We ran DFT-PBEsol on RhCo$_3$Ni$_2$ (Amm2, No. 38) (biaxial ε$_∥$ = +2.4%, (001) plane) and found that its calculated bandgap is 0.00 eV.
When C$_6$H$_8$I$_4$Hg$_2$N$_2$ (P-1, No. 2) is calculated with HSE06+D3, the calculated minimum direct band gap is 3.668 eV.
When Sc3GaAl3N7 (R3m) is calculated with MS0, the average electron effective mass is 0.48 m₀.
We ran DFT-r2SCAN on barium hexafluorostannate (BaSnF6) (#225) ((111) biaxial strain, ε = +0.8%) and found that its cell volume per atom is 23.7 Å³ per atom.
When ScU$_3$Cu$_8$Si$_8$ (I4mm, No. 107) is calculated with DFT-PBEsol, the cell volume per atom is 15.0 Å³ per atom.
We ran GW (G0W0@r2SCAN) on C$_{13}$H$_{11}$Br$_2$N$_2$Sb (Cm, No. 8) and found that its calculated minimum direct band gap is 4.300 eV.
We ran PET-MAD-S 1.6 (machine-learned potential) on chalcopyrite CdSiP$_2$ and found that its cell volume per atom is 21.3 Å³ per atom.
When CoAgSb$_6$ (R-3, No. 148) is calculated with DFT-HSE06, the lowest zone-centre optic mode frequency (negative when imaginary) is 37.24 1/cm.
We ran TM on Ti3Se4 (C2/m) (at 6 GPa) and found that its net magnetic moment μ is 0.02 μB per atom.
Experiment gives VCo3 (P6/mmm) a volume of 11.21 Å³/atom (diffraction). When VCo3 (P63/mmc) is calculated with MEAM (force field), the cell volume per atom is 11.2 Å³ per atom.
We ran HSE12 on MgY$_2$Ni$_4$Si$_3$ (P-4m2, No. 115) (biaxial ε$_∥$ = +0.5%, (110) plane) and found that its calculated bandgap is 0.00 eV.
We ran PET-OMat-S (machine-learned potential) on MgPd$_2$O$_3$ (C2/m, No. 12) and found that its cell volume per atom is 11.4 Å³ per atom.
When Ba$_2$TlPCl$_2$ (P-6m2, No. 187) (uniaxially strained by -0.75% along [1-100]) is calculated with DFT-PBEsol, the cell volume per atom is 33.4 Å³ per atom.
We ran DFT-HSE06 on CuNb$_2$Sb$_3$ (P-4m2, No. 115) and found that its incompressibility is 134 GPa.
When Ti$_2$Fe$_2$Ir$_2$SnAl (P-4m2, No. 115) (uniaxially strained by -1% along [110]) is calculated with DFT-HSE06, the calculated bandgap is 0.00 eV.
We ran DFT-PBEsol on BaCu$_2$P$_2$ (I4/mmm, No. 139) and found that its ΔE$_f$ is -0.59 eV/atom.
When Ca$_3$PBrCl$_2$ (P4/mmm, No. 123) is calculated with revTPSS, the cell volume per atom is 27.3 Å³ per atom.
We ran SCAN on Fe$_7$AlN$_2$ (P4/mmm, No. 123) and found that its average DOS within approximately ±0.2 eV of the Fermi level is 0.491 states/eV per atom, its DOS spin polarization near E$_F$ is -62.96 % and its maximum local spin moment is 3.081 Bohr magnetons.
We ran PBEsol+DMFT on BiFe$_2$F$_9$ (P321, No. 150) (remark: not the ground state) and found that its largest persistent d-electron local moment in the paramagnet is 4.805 Bohr magnetons and its largest instantaneous d-shell magnetic moment is 4.823 Bohr magnetons.
When WTeO6 (R-3) is calculated with DFT-HSE06, the 50th-percentile optical transition energy is 6.873 eV.
We ran MACE-MPA-0 (machine-learned potential) on VNi$_5$Cu$_2$ (I4/mmm, No. 139) and found that its ΔE$_f$ is -0.13 eV/atom.
We ran PET-OMAD-S (machine-learned potential) on BeHgZn3Te5 (Imm2, no. 44) and found that its lowest zone-centre optic mode frequency (negative when imaginary) is 21.65 1/cm.
When Co$_4$N (Pm-3m, No. 221) (biaxial ε$_∥$ = +2.25%, (001) plane) is calculated with SevenNet-l3i5 (machine-learned potential), the cell volume per atom is 10.5 Å³ per atom.
When HgZn4S3Se2 (Imm2) is calculated with vdW-DF-cx, the directionally averaged hole effective mass (harmonic mean) is 0.268 m₀.